DFT results

## PdCu (space group R-3m)
WC results
remark: doubtful: it includes the strain energy of another functional's geometry
ΔEf: -0.08 eV atom⁻¹
expt.: PdCu (Pm-3m): formation enthalpy -25.3 kJ/mol

## paraelectric thiourea (CH4N2S), +2.4% uniaxial strain along [001], other dimensions held
PET-MAD-S 1.6+D3(BJ) (machine-learned potential) results
strain energy Es: 0.350 meV atom⁻¹
longitudinal stress in uniaxial tension (+) or compression (−): 0.375 GPa